NaMn2N3 (Cmc21, no. 36) by r2SCAN → volume 12.2 Å³/atom
TlCu3O2 (P-3m1, no. 164) by r2SCAN → volume 16.1 Å³/atom
Li4SrTe3 (R-3m, no. 166) by PBE → volume 26.8 Å³/atom
Tl2PtO2 (Ibam, no. 72) by r²SCAN+rVV10 → volume 19.5 Å³/atom
Na2CdPb (Cmcm, no. 63) by r2SCAN → volume 29.0 Å³/atom; vs observed: Na2CdPb (F-43m): volume = 25.22 Å³/atom (diffraction)
RbF3 (R-3m, no. 166) by PBE0 → volume 24.9 Å³/atom
Ag3VO4 (R3c, no. 161) by r2SCAN → volume 14.3 Å³/atom; vs observed: Ag3VO4 (C2/c): volume = 14.58 Å³/atom (100 K, diffraction)
WRuB4 (Pmmn) by PBE → volume 9.2 Å³/atom
Y3Cu2Al7 (R-3m) by r2SCAN → volume 18.3 Å³/atom
RbFeOF2 (Cm, no. 8) by r²SCAN+U → volume 13.6 Å³/atom
Li4BeN2 (Pnnm, no. 58) by PBE → volume 9.3 Å³/atom
RbLuF4 (P4/mmm, no. 123) by HSE06 → volume 15.9 Å³/atom
TlWCl5 (C2/m, no. 12) by r2SCAN → volume 26.8 Å³/atom
IrSiTe3 (R-3) by vdW-DF3-opt2 → volume 26.1 Å³/atom
Fe2Si2O7 (C2/m) by r2SCAN → volume 10.7 Å³/atom
RbNaCO3 (P63/mmc, no. 194) by r2SCAN → volume 13.9 Å³/atom
SmSCl (Pmmn, no. 59) by PBE → volume 32.0 Å³/atom
FeCoNi2Al4 (P4/mmm, no. 123) by r2SCAN → volume 11.8 Å³/atom
Cs2NaGaAs2 (Ibam, no. 72) by PBE → volume 33.0 Å³/atom
Na2HgSe4 (I-42d, no. 122) by r2SCAN → volume 26.1 Å³/atom
BaOs2Ge2 (I4/mmm, no. 139) by PBE → volume 21.1 Å³/atom
NaLaHgF6 (P3, no. 143) by r²SCAN+rVV10 → volume 13.2 Å³/atom
Tl3Ge2F11 (I4/mmm, no. 139) by r2SCAN → volume 17.2 Å³/atom
Ta3W2 (I4/mmm, no. 139) by r2SCAN → volume 17.1 Å³/atom